Calculated properties

We ran WC on rock-salt MgSe (Fm-3m) and found that its calculated Eg^dir is 2.473 eV. In experiments on MgSe (zinc blende, F-43m), the band gap is 4.05 eV (300 K). We ran HSE06@PBE on GeBi2Sb2Te7 (P-3m1) (remark: doubtful: the step to a band edge, which was taken from another method's bands, may not hold here) and found that its calculated Eg^dir is 0.430 eV. When YTaO4 (P-4m2) (at 4 GPa) is calculated with PBE0@PBE, the calculated Eg^dir is 5.417 eV. Experiment gives YTaO4 (C2/c) at ambient pressure a band gap of 5.0 eV (transmittance). When YLuTa2O8 (C2) ([010] axis strained by +3%, remaining dimensions unchanged) is calculated with WC, the calculated Eg^dir is 4.160 eV. We ran DFT-PBEsol on WO3 (Pm-3m) (uniaxial strain ε = -2% along [001]) and found that its calculated Eg^dir is 1.604 eV. As measured, unstrained WO3 (P21/c) has a smallest direct gap of 3.5 eV (direct optical gap, photoelectrochemical). We ran revTPSS on Li2BiPO6 (R3) and found that its calculated Eg^dir is 1.695 eV. We ran HSE06@PBE on elpasolite Na2LiAlH6 (uniaxial strain ε = +2% along [110]) and found that its calculated Eg^dir is 3.838 eV. We ran HSE06@PBE on 2H-GaS ((0001) in-plane biaxial strain of -2.25%) and found that its calculated Eg^dir is 3.148 eV. In the lab, unstrained GaS (P63/mmc) shows a smallest direct gap of 3.05 eV. When ordered In0.375Ga0.625Se0.75S0.25 (P3m1) ((0001) in-plane biaxial strain of +2%) is calculated with HSE06@PBE, the calculated Eg^dir is 1.053 eV. When K2SeO (P63mc) ([0001] axis strained by +1.6%, remaining dimensions unchanged) is calculated with PBE0@PBE, the calculated Eg^dir is 2.905 eV. When stishovite (SiO2) is calculated with DFT-PBEsol, the calculated Eg^dir is 4.852 eV. When it is measured, the optical gap is 8.75 eV (single crystal, 290 K, optical absorption threshold). When ScInO3 (R3c) (at 9 GPa) is calculated with hybrid DFT (HSE06), the calculated Eg^dir is 4.727 eV. We ran HSE06@PBE on NbW2ReS8 (Pmm2) (uniaxial strain ε = -0.8% along [001]) and found that its calculated Eg^dir is 1.726 eV. When beta-Ge3N4 (P63/m) ((0001) in-plane biaxial strain of -1%) is calculated with PBE0@PBE, the calculated Eg^dir is 4.234 eV. We ran DFT (LDA) on 3C-SiC (under biaxial strain of +3% in the (110) plane, other dimensions fixed) and found that its calculated Eg^dir is 4.138 eV. Measurements on unstrained SiC (cubic, F-43m) find a smallest direct gap of 6.0 eV (300 K). We ran DFT-PBEsol on SrSnHf2O6 (P4/mmm) (at 6 GPa) and found that its calculated Eg^dir is 3.046 eV. We ran HSE03 on wurtzite InN (P63mc) and found that its calculated Eg^dir is 0.388 eV. When it is measured, the band gap is 0.7 eV (approximate). When NaSnP (P63mc) is calculated with HSEsol, the calculated Eg^dir is 1.882 eV. When Cu2InGaSe4 (I-4) is calculated with MS2, the calculated Eg^dir is 0.161 eV. When ordered Cd0.5Zn0.5WO4 (P2) (lattice parameters set to MgZnW2O8 values) is calculated with DFT-PBE, the calculated Eg^dir is 2.873 eV. When CaO (Fm-3m) (lattice parameters set to SrO values) is calculated with hybrid DFT (HSE06), the calculated Eg^dir is 4.537 eV. In the lab, unstrained CaO (NaCl structure, Fm-3m) shows a smallest direct gap of 6.88 eV (2 K, at X). When R-phase BiFeO3 ((0001) in-plane biaxial strain of +1.5%) is calculated with hybrid DFT (HSE06), the calculated Eg^dir is 3.247 eV and the highest spin magnetic moment among all atomic sites is 4.124 Bohr magnetons. In the lab, BiFeO3 (R3c) shows an ordered moment of 3.9 μB (for Fe, give or take 0.2, including the spin that spreads onto neighbouring oxygen, at 5 K, by inelastic neutron scattering, on a single crystal). When WMoSe2S2 (P-6m2) is calculated with rev-vdW-DF2, the calculated Eg^dir is 0.716 eV. When WMoSe2S2 (alloy, P63/mmc) is measured, the optical gap is 1.74 eV (nanostructure, UV-Vis absorbance). When RbAg3BrICl2 (P4/mmm) is calculated with HSE06@PBE, the calculated Eg^dir is 3.218 eV.